First-principles data

Task: estimate the r²SCAN result for Li3(N3)Br2 (space group C2/m).
Answer: formation energy from the elements -0.95 eV per atom

Q: What does r²SCAN give for delafossite CuAlO2 (space group No. 166) (temperature: 300)?
A: The largest eigenvalue of κ_lat (r2SCAN, phonon BTE, T = 300 K) is 72.85 W/m-K, the directionally averaged lattice thermal conductivity κl at 300 K for a monoisotopic composition (Peierls–Boltzmann equation, r2SCAN) is 62.40 W/m-K, the ⟨Γ/ω⟩ (phonon BTE, r2SCAN, 300 K) is 1.8 %, the relative coherence contribution to the lattice thermal conductivity at 300 K (BTE, r2SCAN) is 0.0 %, the relative weight of four-phonon processes in the scattering of heat-conducting phonons at 300 K (r2SCAN Boltzmann transport) is 10 % and the thermal-conductivity-weighted median phonon mean free path at 300 K from r2SCAN BTE calculations is 81.2 nm.

Q: What does HSE06 give for Y2O2(O2) (space group No. 12)?
A: The calculated direct gap Eg^dir is 5.87 eV and the volumetric mass density is 5.22 g cm⁻³.

Q: What does r²SCAN give for Na4IrGe (space group I422)?
A: The formation energy from the elements is -0.07 eV per atom.

Task: estimate the HSE06 result for SiHClF6 (space group No. 1).
Answer: calculated E_gap 5.29 eV

Task: estimate the a learned potential, which relaxed it where DFT didn't result for Ti2WGe2 (space group P4/mbm).
Answer: MLIP-relaxed volume 15.38 A^3/atom, MLFF formation energy at the MLFF-optimized geometry -0.480 eV per atom and MLIP E_hull (MLIP-relaxed structure) 13 meV per atom

Q: What does GGA-PBEsol give for LiMg2Au (space group Fm-3m)?
A: The net magnetic moment μ is 0.00 μB/atom.

Q: What does r2SCAN+rVV10 give for Na4CaSb2 (space group R-3m)?
A: The total (electronic + ionic) dielectric constant is 15.5.

Task: estimate the vdW-DF-cx result for vacancy-ordered double perovskite Rb2TeCl6.
Answer: formation energy from the elements -1.46 eV per atom
As measured, Rb2TeCl6 (Fm-3m) has a formation enthalpy of -1231 kJ/mol (powder, 298 K, solution calorimetry in hydrochloric acid).

Task: estimate the HSE06 result for alpha-Mg2SiO4.
Answer: calculated direct gap Eg^dir 6.69 eV, volumetric mass density 3.22 g cm⁻³ and decomposition energy (negative if stable) -31 meV per atom
Experimentally, it has a band gap of 8.7 eV (forsterite, 300 K, normal-incidence specular reflectance) and a density of 3.27 g/cm³ (forsterite, single crystal, synthetic, grown from boric acid flux).

Task: estimate the r²SCAN result for LaPb2 (space group No. 65).
Answer: formation energy from the elements -0.66 eV per atom
Experimentally, LaPb2 (phase not stated) has a formation enthalpy of -180.8 kJ/mol (direct isoperibol calorimetry).

Task: estimate the r²SCAN result for CuZnGa2 (space group No. 123).
Answer: formation energy from the elements 0.06 eV per atom